bertrandite (Be4Si2O7(OH)2)
functional: r²SCAN, Reuss's bound at 300 K
bulk modulus: 74 GPa
measured: bulk modulus 70 GPa (bertrandite, single crystal, isothermal, static compression)

RbAg2SbS4 [P3221]
functional: MS2
lattice constant a: 6.660 Å
lattice constant c: 16.765 Å
measured: a = 6.63, c = 16.7 Å (diffraction)

CaPtO3 [Cmcm, no. 63]
functional: DFT (PBEsol)
volume: 11.3 Å³/atom
measured: volume 11.40 Å³/atom (diffraction)

thallium selenide iodide (Tl6SeI4) [P4/mnc, no. 128]
functional: BEEF-vdW
volume: 44.2 Å³/atom
measured: volume 37.04 Å³/atom (diffraction)

caesium triborate (CsB3O5) [P212121, no. 19]
functional: r²SCANh
formation energy: -2.61 eV/atom

L12 Cu3Au
functional: PBE+D3
isotropic shear modulus: 57.5 GPa
isotropic Young's modulus: 155 GPa
isotropic Poisson's ratio: 0.345
elastic constant C11: 211 GPa
elastic constant C12: 144 GPa
elastic constant C13: 144 GPa
measured: C11 190.7 GPa (fcc, single crystal, ordered), C12 135 GPa (L1_2, single crystal, 298 K); Cu3Au (fcc, Fm-3m): Young's modulus 114.74 GPa (polycrystal)

lanthanum orthovanadate (LaVO4) [P21/c, no. 14], on the r2SCAN structure
functional: CAM-B3LYP
computed least direct gap: 8.49 eV

copper aluminium ditelluride (CuAlTe2) [I-42d, no. 122]
functional: AM05
volume: 27.1 Å³/atom

cubic Laves phase ScCo2
functional: DFT (r2SCAN)
magnetic moment: 0.72 μB/atom

iridarsenite (IrAs2) [P21/c], on the r2SCAN structure
functional: an optimally tuned hybrid with spin-orbit coupling
computed least direct gap: 1.31 eV

AgBiP2Se6 [R-3, no. 148]
functional: hybrid DFT (HSE06)
lattice constant a: 6.715 Å
lattice constant c: 44.614 Å
measured: a = 6.644, c = 39.636 Å (powder X-ray diffraction)

jeppeite (potassium hexatitanate)
functional: vdW-DF3-opt2
lattice constant a: 15.580 Å
lattice constant b: 3.791 Å
lattice constant c: 9.145 Å
cell angle β: 99.65 degrees

Li2ZnSnSe4 [Pc, no. 7], on the r2SCAN structure
functional: G0W0@HSE06
computed least direct gap: 3.30 eV
measured: band gap 2.0 eV (monoclinic)

ErPdBi [F-43m]
functional: r²SCAN0
remark: 4f levels left out
computed least direct gap: 0.89 eV

SrSn2Se4 [Fdd2, no. 43]
functional: vdW-DF2
formation energy: -0.87 eV/atom

rutile ruthenia
functional: revTPSS
volume: 10.5 Å³/atom
measured: volume 10.46 Å³/atom (diffraction)

Cd12Ge17B8O58 [P-4, no. 81]
functional: BLYP
formation energy: -1.67 eV/atom

L21 Ni2HfAl
functional: DFT (r2SCAN)
lattice constant a: 6.044 Å
measured: a = 6.081 Å (Cu2MnAl type)

wurtzite CdSe [P63mc]
functional: hybrid DFT (HSE06)
computed band gap: 1.52 eV
measured: band gap 1.7 eV (hexagonal)

SbF3 [Ama2], on the r2SCAN+rVV10 structure
functional: AFQMC
cohesive energy: 3.75 eV per atom
measured: cohesive energy 3.66 eV per atom (heats of formation)

NdAlGe [I41md, no. 109]
functional: revPBE+D3
formation energy: -0.72 eV/atom

C14 ZrAl2 [P63/mmc]
functional: revTPSS
lattice constant a: 5.264 Å
lattice constant c: 8.710 Å
measured: a = 5.275, c = 8.736 Å (C14)

lanthanum hexaboride (LaB6) [Pm-3m, no. 221]
functional: DFT (PBE)
isotropic shear modulus: 130 GPa
isotropic Young's modulus: 312 GPa
isotropic Poisson's ratio: 0.202
elastic constant C11: 472 GPa
elastic constant C12: 26.0 GPa
elastic constant C13: 26.0 GPa
measured: Young's modulus 400 GPa, Poisson's ratio 0.2, C11 453.3 GPa (single crystal, 300 K, sound velocity), C12 18.2 GPa (single crystal, 300 K, sound velocity)

Ba4Ga4SnSe12 [P-421c, no. 114]
functional: DFT (r2SCAN)
volume: 29.6 Å³/atom
measured: volume 28.69 Å³/atom (153 K, diffraction)

hexagonal close-packed osmium
functional: r²SCAN+D4
isotropic shear modulus: 285 GPa
isotropic Young's modulus: 703 GPa
isotropic Poisson's ratio: 0.232
elastic constant C11: 800 GPa
elastic constant C12: 244 GPa
elastic constant C13: 238 GPa
measured: shear modulus 275.2 GPa (single crystal, Hill average of measured single-crystal constants), Young's modulus 675.2 GPa (single crystal, Hill average of measured single-crystal constants), Poisson's ratio 0.253 (A3 (hcp)), C11 749.5 GPa (single crystal, 300 K), C12 229.9 GPa (single crystal, 300 K), C13 217.8 GPa (single crystal, 300 K)

YCu [Pm-3m, no. 221]
functional: DFT (LDA)
volume: 19.3 Å³/atom

HgIn2Te4 [I-42m, no. 121]
functional: r²SCAN+D3
isotropic shear modulus: 15.0 GPa
isotropic Young's modulus: 38.4 GPa
isotropic Poisson's ratio: 0.282
elastic constant C11: 42.6 GPa
elastic constant C12: 27.8 GPa
elastic constant C13: 21.3 GPa
measured: C11 43.1 GPa (defect stannite, single crystal, ultrasonic pulse superposition), C12 25.4 GPa (defect stannite, single crystal, ultrasonic pulse superposition), C13 21.8 GPa (defect stannite, single crystal, ultrasonic pulse superposition)

Rb3Sb2Br9 [P-3m1, no. 164]
functional: hybrid DFT (HSE06)
volume: 38.5 Å³/atom
measured: volume 37.89 Å³/atom (diffraction)

diiron phosphide (Fe2P) [P-62m, no. 189]
functional: r²SCAN+D3
spin moment of Fe: 2.43 μB
measured: ordered moment 2.2 μB (for Fe, the largest, at the site with five P neighbours, by neutron diffraction)

β-silver orthomolybdate
functional: vdW-DF2
lattice constant a: 9.620 Å
measured: a = 9.26 Å (spinel)

tetradymite-type Sb2Te2Se
functional: r²SCAN+D4
volume: 31.3 Å³/atom
measured: volume 30.32 Å³/atom (302 K, diffraction)

tetraboron carbide (B4C) [Cm, no. 8]
functional: r²SCAN+D4
volume: 7.2 Å³/atom